1. ZrRuN2 [R-3m], +1.2% shear strain between [0001] and [1-100]: r2SCAN meta-GGA minimum optical phonon frequency ω_min at the Γ point (imaginary modes negative) 89.34 cm^-1
2. NiAs-type TiSb [#194]: SevenNet-l3i5 (machine-learned potential) volume per atom 22.2 Å3/atom [measured: volume 22.91 Å³/atom (diffraction)]